Calculated properties

According to AM05+U, AgCuAl2S4 in I-4 has a theoretical direct gap Eg,dir of 2.067 eV.

At the hybrid DFT (HSE06) level, MgPbSn2Te4 in P2/m (+3% (001) biaxial strain) shows a theoretical direct gap Eg,dir of 0.667 eV, an energy relative to the unstrained structure of 11.27 meV per atom and an average in-plane stress (tensile positive) of 1.871 GPa.

Measurements on ZrO2 (P21/c) find a smallest direct gap of 5.3 eV (monoclinic, electron energy loss spectroscopy). According to DFT (PBEsol), monoclinic ZrO2 in P21/c has a theoretical direct gap Eg,dir of 3.626 eV.

According to DSH, HfPt3S6Se2 in P3m1 has a theoretical direct gap Eg,dir of 1.435 eV.

According to r²SCANh, MgZnSn2As4 in I-4 (in the unit cell of MgCdSn2As4) has a theoretical direct gap Eg,dir of 0.709 eV.

At the DFT (LDA) level, In2GaAlSe4 in C2 (+1.5% (001) biaxial strain) shows a theoretical direct gap Eg,dir of 1.403 eV.

At the hybrid DFT (HSE06) level, Ga3AlN2P2 in Cm shows a theoretical direct gap Eg,dir of 0.957 eV and a hole effective mass (harmonic mean over directions) of 0.384 m₀.

According to hybrid DFT (HSE06), Y5GaN6 in P2/m has a theoretical direct gap Eg,dir of 1.438 eV and a hole effective mass (harmonic mean over directions) of 0.421 m₀.

At the hybrid DFT (HSE06) level, HgZn2SSe2 in Imm2 shows a theoretical direct gap Eg,dir of 1.415 eV.

At the HISS level, CuSc3P2Te2 in P-4m2 shows a theoretical direct gap Eg,dir of 2.199 eV and a hole effective mass (harmonic mean over directions) of 1.555 m₀.

At the PBE0 level, Al5N2PAs2 in R3m (under an applied pressure of 8 GPa) shows a theoretical direct gap Eg,dir of 0.397 eV.

At the PBE0 level, Ga4BAs5 in R3m (+1% strain applied along the [11-20] axis) shows a theoretical direct gap Eg,dir of 1.234 eV, an energy relative to the unstrained structure of 0.863 meV per atom and a stress along the uniaxial loading direction (positive for tension) of 1.314 GPa.

Experiment gives CdSiP2 (I-42d) a smallest direct gap of 2.65 eV (298 K). At the GW (G0W0@HSE06) level, CdSiP2 in I-42d shows a theoretical direct gap Eg,dir of 2.050 eV.

When AlGa3N4 (alloy, P63mc) is measured, the band gap is 3.95 eV (film, 106 nm, 300 K, spectroscopic ellipsometry). At the HSE12 level, AlGa3N4 in I-42m shows a theoretical direct gap Eg,dir of 4.040 eV.

Experiment gives MoTe2 (P63/mmc) a smallest direct gap of 1.06 eV (roughly, as the A exciton's energy, at an unstated temperature, by spectroscopic ellipsometry, on exfoliated multilayer flakes). At the DFT (LDA) level, MoTe2 in P-6m2 shows a theoretical direct gap Eg,dir of 1.009 eV.

According to PBEsol0+SOC, In2Ga3AsSb4 in Imm2 has a theoretical direct gap Eg,dir of 0.533 eV.